First-principles data

tetragonal BiAg2GaS4 (I-4) by hybrid DFT (HSE06) → volume 25.0 Å³ per atom
trigonal ScGaAl2N4 (P3m1) by DFT-PBEsol → elastic constant C13 113.5 GPa, elastic constant C33 298.7 GPa, elastic constant C44 60.10 GPa, Poisson's ratio (Hill average) 0.308, longitudinal speed of sound in a polycrystal 8.415 km/s, transverse speed of sound in a polycrystal 4.434 km/s
tetragonal LaPtGe2As (I4mm) by r²SCAN+SOC → density of states within about 0.2 eV of the Fermi level 0.297 states/eV per atom
Zr2TiVAs2 (Immm) by PBEsol+DMFT → largest lasting moment of a d shell in the paramagnet 0.255 μB, largest instantaneous moment of a d shell 1.845 μB, mass enhancement of the quasiparticles 1.190
tetragonal SrCu2O2 (I41/amd), under uniaxial strain of +2% in the [001] direction, other dimensions fixed by r²SCAN+D4 (remark: without LO-TO splitting) → highest zone-center phonon 590 cm⁻¹
monoclinic ordered Zr0.5Ti0.5V5 (C2/m) by DFT (r2SCAN) → formation energy 0.11 eV per atom
tetragonal BaMg2In2 (I4/mmm) by HSE12s → computed band gap 0.00 eV
BaSrIrGa (R3m) by DFT-PBEsol (remark: doubtful) → phonon-limited resistivity at 300 K 94.1 μΩ cm
monoclinic YSc2In2N5 (Cm) by optB88-vdW → electron effective mass 0.47 electron masses
c-BN, +1.2% strain applied along the [001] axis by DFT-PBEsol → energy relative to the unstrained cell 1.698 meV/atom, uniaxial stress, positive in tension 8.731 GPa
orthorhombic RuRh3 (Pmmm) by DFT (LDA) (remark: without LO-TO splitting) → highest zone-center phonon 238 cm⁻¹
4H-ZnS, -0.5% strain applied along the [0001] axis by DFT-PBEsol → volume 19.1 Å³ per atom; vs lab value: unstrained ZnS (4-layer polytype, P63mc): volume 19.81 Å³/atom (diffraction)